At the r2SCANh level, AuZn16Ge8Si8As31 (space group P1) shows a mean atomic volume of 22 Å^3/atom. According to r2SCAN+rVV10, Cs2B4C5N3 (space group R-3m) has a mean atomic volume of 18 Å^3/atom. At the r2SCAN meta-GGA level, HgIn32Sn8S31 (space group P1) shows a mean atomic volume of 27 Å^3/atom. At the DFT (PBEsol) level, Hf2SiN4 (space group Fd-3m) shows a mean atomic volume of 11 Å^3/atom. At the r2SCAN meta-GGA level, A15 Ta3Au shows a mean atomic volume of 18 Å^3/atom. Measurements on it find a volume of 17.78 Å³/atom (diffraction). At the r2SCAN+rVV10 level, SnV2Br6 (space group P-31c) shows a mean atomic volume of 29 Å^3/atom. At the r2SCAN meta-GGA level, HfZr2N (space group Cmc21) shows a mean atomic volume of 18 Å^3/atom. According to HSE06 hybrid DFT, AcCu7In6O14 (space group R-3) has a mean atomic volume of 14 Å^3/atom. According to r2SCAN meta-GGA, L12 TiNi3 (space group Pm-3m) has a mean atomic volume of 11 Å^3/atom. As measured, TiNi3 (P63/mmc) has a volume of 11.67 Å³/atom (diffraction). According to r2SCAN+rVV10, ordered WTe0.5S1.5 (space group P63/mmc) has a mean atomic volume of 20 Å^3/atom. At the r2SCAN meta-GGA level, ordered Cd0.5Zn0.5Se0.5S0.5 (space group Pna21) shows a mean atomic volume of 24 Å^3/atom. At the DFT-LDA level, Zr3Ir4Si4 (space group Immm) shows a mean atomic volume of 15 Å^3/atom.